Simulation summary

Calculations on Al3InN2PAs in P1 with r2SCANh yield a computed band gap of 2.13 eV. With BLYP, we obtain for VMo3 in P4/mmm a computed band gap of 0.00 eV. With HSE12, we obtain for MnPd5P in P4/mmm a computed band gap of 0.00 eV. Calculations on Be4Zn4S5Se3 in R3m with r2SCAN+D3(BJ) yield a computed band gap of 2.72 eV. With HSE06, we obtain for ordered AlSb0.25As0.75 in P2_1 a computed band gap of 0.66 eV. Calculations on SrLaIr4Ge4 in Cmmm with HISS yield a computed band gap of 0.00 eV. Calculations on M-fergusonite LuNbO4 with DD-r2SCANH yield a computed band gap of 6.01 eV. With PBE0, we obtain for Cs4HgP2 in R-3m a computed band gap of 2.01 eV. With HSE06, we obtain for ScGaAl2N4 in P-42m a computed band gap of 4.32 eV. With PBE0, we obtain for pyrite-type RuS2 a computed band gap of 2.54 eV. Experimentally, RuS2 (Pa-3) has a band gap of 1.22 eV (single crystal, optical absorption). Calculations on AlGa5N3P3 in Cm with r²SCAN yield a computed band gap of 0.00 eV. Calculations on LaGaOSeS in P2_1/m with HSE06 yield a computed band gap of 2.77 eV. Calculations on Ge5SSeTe3 in Cm (-2% biaxial strain in the (001) plane) with LDA yield a computed band gap of 0.18 eV. With N12, we obtain for PdAgZn2 in Fm-3m a computed band gap of 0.00 eV. Calculations on In3AlP3As in Cm with rSCAN yield a computed band gap of 1.35 eV. Calculations on TaPtAl in F-43m with mBEEF yield a computed band gap of 0.53 eV. Calculations on ordered In0.25Ga0.75N in Pmm2 (P = 4 GPa) with HSE06 yield a computed band gap of 2.17 eV. Experiment gives In0.25Ga0.75N (alloy, P63mc) a band gap of 2.55 eV (film, 105 nm, 295 K, optical transmission). With r2SCAN+D3(BJ), we obtain for hcp Mg in P63/mmc a computed band gap of 0.00 eV. Experiment gives it a band gap of 0 eV (a metal, no gap). Calculations on Y2TiNbGe2 in P-4m2 with LDA yield a computed band gap of 0.00 eV. Calculations on ScPt5Si in P4/mmm with PBEsol+SOC yield a computed band gap of 0.00 eV. Calculations on Al3PAsSb in P3m1 with r2SCANh yield a computed band gap of 1.26 eV. Calculations on CsNaPH in P3m1 (P = 2 GPa) with QSGW yield a computed band gap of 3.22 eV. With DD-RSH-CAM, we obtain for zircon-type YVO4 a computed band gap of 5.96 eV. In experiments on it, the band gap is 3.8 eV. Calculations on ScInGaN3 in P3m1 (+1.5% [0001] uniaxial strain) with LDA yield a computed band gap of 1.34 eV.